DFT results

* monoclinic In₂₀Au₄CuRh₅LiNa (space group #8), (100) face: RPBE adsorption energy of H by RPBE -0.06 eV, adsorption energy of OH by RPBE -0.48 eV, adsorption energy of H less that of OH by RPBE 0.42 eV
* LT-Mo₂HfO₈: r2SCAN bulk modulus 60 GPa
* hexagonal Sn₄AuIr₃ (space group #194): r2SCAN energy of formation -0.24 eV per atom
* rhombohedral Zr₅Hf₃N₈ (space group #166): r2SCAN bulk modulus 268 GPa
* theta-Al₂O₃: r2SCAN volume 9.4 Å³ per atom [experimental value: volume 9.37 Å³/atom (diffraction)]
* tetragonal TaP (space group #109), (110) face: r2SCAN work function 3.95 eV
* orthorhombic TcRe₄C₃ (space group #63): r2SCAN shear modulus 222 GPa, Young's modulus 563 GPa
* tetragonal Ga₂CuAsTe₂ (space group #119), (101) face: r²SCAN+rVV10 (remark: may be polar) surface energy 0.68 J/m²
* KSrZnSiC6 (space group P-6m2), (0001) surface: r2SCAN (remark: on (0001), next to C and K) barrier to splitting gaseous H2 in r2SCAN 0.78 eV, transition-state energy for splitting H2 in r2SCAN 0.78 eV, energy of H2's fragments side by side in r2SCAN 0.15 eV
* cubic RuBa₂H₆ (space group #225): r²SCAN+rVV10 volume 14.1 Å³ per atom
* hexagonal Ag₃Lu₃Sb₄ (space group #186), without spin polarization: r2SCAN volume 25.4 Å³ per atom
* orthorhombic TiCs₂S₃ (space group #63): r²SCAN+rVV10 energy of formation -1.66 eV per atom
* rhombohedral InTl₃O₆ (space group #148): HSE06 energy of formation -0.83 eV per atom
* rhombohedral CrNiO₄ (space group #148): r²SCAN+U+rVV10 volume 12.1 Å³ per atom [experimental value: CrNiO4 (Cmcm): volume 11.57 Å³/atom (diffraction)]
* monoclinic FeGaAs₂O₈ (space group #5): r²SCAN+U energy of formation -1.62 eV per atom
* tetragonal La₃KS₂F₆ (space group #99): HSE06 theoretical band gap 2.31 eV
* trigonal Al₂Mg₂Si₆C₇O₃ (space group #164), (11-23) face: r²SCAN+rVV10 (remark: perhaps lowered by a distortion) surface energy 3.00 J/m²
* cubic AuRb (space group #221): r²SCAN+rVV10 energy of formation -0.26 eV per atom
* tetragonal TiTl₄O₄ (space group #82): r2SCAN shear modulus 10 GPa, Young's modulus 25 GPa
* Co4ZnAl3 (space group Im-3m): r2SCAN volume 11.3 Å³ per atom
* tetragonal TcSr₂LiO₆ (space group #87): r2SCAN volume 12.0 Å³ per atom
* rhombohedral Ti₂Al₂CsF₁₅ (space group #167): HSE06 theoretical band gap 7.21 eV
* trigonal Al₃₅EuON₃₅ (space group #156): r2SCAN bulk modulus 203 GPa
* tetragonal WHfGa₂Sr₄O₁₂ (space group #83), (100) face: r2SCAN surface energy 1.43 J/m²